According to LDA, beta-quartz GeO2 (P6222) has a V/N of 16.1 Å³/atom. As measured, GeO2 (P42/mnm) has a volume of 9.20 Å³/atom (diffraction). At the LDA level, an atomically thin sheet of MgI₂O₆ (P3, no. 143) (1L) (remark: doubtful) shows a VBM depth below vacuum of 9.14 eV. At the PET-MAD-S 1.6 (machine-learned potential) level, the (110) surface of Ti2SiGe (P2/m) (6.8 Å film) shows a surface energy σ of 1.38 J m⁻². At the SevenNet-0 (machine-learned potential) level, a (100) slab of Pt₂CuAl₆ (I4/mmm, no. 139) (6.2 Å thin film) shows a surface energy σ of 1.10 J m⁻². According to PBE, Al₃GaP₃As (Cm, no. 8) has a ΔHf of -0.54 eV/atom. At the PBEsol level, substitutional Sb on the Se site (Sb_Se) (next to 3 V) in VTaSe₄ (P6̄m2, no. 187) (25% Sb doping, -0.8% biaxial strain in the (0001) plane) shows a DOS within ~0.4 eV of EF of 0.771 states/eV per atom, an electron spin polarization in an energy window around EF of 8.08 %, a total spin magnetic moment of the cell of 0.736 μB and a largest single-site spin moment (m_max) of 0.694 μB. At the WC level, hcp Ir (P6₃/mmc, no. 194) shows a DOS within ~0.2 eV of EF of 1.181 states/eV per atom. According to PBEsol, Pd3PtGe4 (Pm) has a crystal density of 10.50 g/cm^3, a nearest-neighbor distance averaged over all atoms of 2.484 angstrom, a lattice constant a of 5.719 angstrom, a cell length b of 3.613 angstrom, a unit cell dimension c of 6.164 angstrom and a lattice angle β of the conventional cell of 90.02 degrees. At the PBEsol level, a (100) slab of In₂GaAs₂Sb (Imm2, no. 44) (4.3 Å thin film) shows an electron affinity (EA) of 3.68 eV. According to LAK, YLuZn₁₇ (R3m, no. 160) (remark: doubtful: it includes the strain energy of another functional's geometry) has an Y₂Zn₁₇–Lu₂Zn₁₇ mixing energy (R3̄m endmembers as reference) of 0.285 meV per atom. According to rev-vdW-DF2, a sheet of PbBrI (R3m) (1 layer) has a nearest-neighbor distance averaged over all atoms of 3.123 angstrom, a thickness excluding van der Waals radii of 3.603 angstrom and a lattice constant a of 4.477 angstrom. At the PET-OMAD-S+D3(BJ) (machine-learned potential) level, a neutral Sb vacancy in tetradymite-type Sb2SeTe2 (R-3m) (under +2% of biaxial strain in the (0001) plane, 35-atom cell, from the pure elements) shows a formation enthalpy of 1.38 eV. According to PBE, substitutional Hf on the W site (Hf_W) (next to 10 Si) in W₃MoGeSi₇ (Amm2, no. 38) (1/6 substitution) has a DOS within ~0.4 eV of EF of 0.218 states/eV per atom. According to PBE, Al4N3F3 (C2) has an effective mass of electrons of 0.34 m0. According to PBE+D3(BJ), an atomically thin sheet of gamma-GaSe (R3m, no. 160) (3 layers thick) has a cleavage energy Ecl of 0.31 J m⁻². At the LDA level, Sn₆Ge₈Si₅C (Pm, no. 6) shows a ΔHf of 0.22 eV/atom.